First-principles data

Calculations on Nb1 Se3 (space group P21/m) with MS2 yield an elastic tensor component C33 of 84.2 GPa, an elastic tensor component C44 of 33.0 GPa and an elastic tensor component C66 of 10.0 GPa.
Calculations on Mo2BC (space group Cmcm) with HSE06 yield a K0 of 356 GPa.
With PBEsol, we obtain for As1 Sb1 (space group R3m) a volume of 25.0 Å3/atom. Experimentally, As1 Sb1 (R-3m) has a volume of 25.35 Å³/atom (diffraction).
With BLYP, we obtain for huntite-type YAl3(BO3)4 a longitudinal acoustic velocity (vL) of 9.02 km s⁻¹, a transverse elastic wave velocity of 4.85 km s⁻¹ and a Debye temperature (ΘD) of 755 K. As measured, YAl3(BO3)4 (R32) has a Debye temperature of 820 K (calorimetric, approximate, from specific heat at 1.5-25 K).
With optB86b-vdW, we obtain for As1 Se2 Tl1 (space group P21/c) a cell length a of 6.265 Å, a lattice parameter b of 23.706 Å, a unit cell dimension c of 12.419 Å and an angle β between lattice vectors a and c of 107.91 degrees.
Calculations on Cd1 Ce1 Cs1 Se3 (space group Cmcm) with r2SCAN0 (remark: in its own antiferromagnetic order) yield a net magnetization of 0.00 μ_B/atom.
With r2SCANh, we obtain for cubic BAs a theoretical minimum direct band gap of 3.99 eV. When BAs (F-43m) is measured, the smallest direct gap is 4.12 eV (298 K, ellipsometry).
Calculations on AlB2-type MgB2 with r2SCAN0 yield a cell length a of 3.070 Å and a unit cell dimension c of 3.485 Å. As measured, MgB2 (P6/mmm) has a = 3.086, c = 3.521 Å (hexagonal, P6/mmm, powder, 300 K, diffraction).
With G0W0 from r2SCAN, plus r2SCAN's shift by spin-orbit coupling, we obtain for cubic spinel CdIn2O4 (geometry: r2SCAN) a theoretical minimum direct band gap of 2.81 eV.
With PBE, we obtain for kesterite Cu2ZnGeS4 a volume of 19.1 Å3/atom.
With PBE+U, we obtain for marcasite-type FeSe2 (space group Pnnm) a K0 of 55 GPa. Experimentally, it has a bulk modulus of 121.6 GPa (marcasite type (ferroselite), single crystal, 298 K, second-order Birch-Murnaghan fit to 46 GPa, X-ray diffraction under pressure).
Calculations on K2ZnSn2Se6 (space group P4/ncc) (on the r2SCAN+rVV10 structure) with G0W0 from r2SCAN, plus r2SCAN's shift by spin-orbit coupling yield a theoretical bandgap energy of 3.02 eV. Experiment gives K2ZnSn2Se6 (tetragonal) a band gap of 1.71 eV.